Calculations on CrVWO6 [P42nm] with r2SCAN yield a theoretical bandgap energy of 0.52 eV.
Calculations on Li2HfAs2 [P-3m1] with r²SCAN+rVV10 yield a theoretical bandgap energy of 0.00 eV.
Calculations on LiAl(CN2)2 [I-42d] with B3LYP yield a theoretical bandgap energy of 6.10 eV.
With r2SCAN, we obtain for V4NiB4 [C2/m] a theoretical bandgap energy of 0.00 eV.
With HSE06, we obtain for Mn5Sc2S8 [I4/mmm] a theoretical bandgap energy of 0.80 eV.
With r2SCAN, we obtain for BaTa2O6 [Fm-3m] a theoretical bandgap energy of 2.49 eV. In the lab, BaTa2O6 (orthorhombic) shows a band gap of 4.1 eV.
Calculations on ordered Mg0.5Zn0.5As [Pca21] with r²SCAN+rVV10 yield a theoretical bandgap energy of 1.02 eV.
Calculations on ordered Mg0.5Zn0.5Br2 [Cmcm] with HSE06 yield a theoretical bandgap energy of 4.06 eV.
With HSE06, we obtain for KTlBi2Te4 [R-3m] a theoretical bandgap energy of 0.97 eV.
Calculations on rhombohedral germanium selenide [R3m] with HSE06 yield a theoretical bandgap energy of 0.66 eV. Measurements on GeSe (Pnma) find a band gap of 1.08 eV (powder, optical reflectance).
With G0W0 with spin-orbit coupling, we obtain for MgGa2S4 [R-3m] a theoretical bandgap energy of 2.99 eV.
With HSE06, we obtain for K2SrHgSb2 [Pmc21] a theoretical bandgap energy of 0.49 eV.
With r²SCAN+rVV10, we obtain for Li4Te [R-3m] a theoretical bandgap energy of 0.00 eV.
Calculations on Be2GeSiN4 [Pmn21] with HSE06 yield a theoretical bandgap energy of 5.88 eV.
With G0W0 with spin-orbit coupling, we obtain for Ba2In4AsP3 [P3m1] a theoretical bandgap energy of 0.64 eV.
Calculations on K4Tl8La4SeS11 [Pm] with HSE06 yield a theoretical bandgap energy of 2.23 eV.
Calculations on LiLuSn [F-43m] with HSE06 yield a theoretical bandgap energy of 1.10 eV.
With DD-RSH-CAM with spin-orbit coupling, we obtain for NH4In4Br5 [P-4] a theoretical bandgap energy of 2.54 eV.
With r2SCAN, we obtain for GeNb9O9Br20F [Cm] a theoretical bandgap energy of 0.89 eV.
With r2SCAN, we obtain for huanzalaite (magnesium tungstate) a theoretical bandgap energy of 3.80 eV. In the lab, MgWO4 (P2/c) shows an optical gap of 4.17 eV (at an unstated temperature, by ultraviolet–visible spectroscopy, on a sample made by solid-state reaction).
Calculations on Sr4Ag2HgCd3V6O24 [C2/c] with HSE06 yield a theoretical bandgap energy of 3.69 eV.
With r2SCAN, we obtain for Ag2CdGeO4 [I-4] a theoretical bandgap energy of 0.00 eV.
Calculations on TiSe2S [P21/m] with HSE06 yield a theoretical bandgap energy of 0.52 eV.
With HSE06, we obtain for Pb8NiSi6O21 [R-3c] a theoretical bandgap energy of 4.33 eV.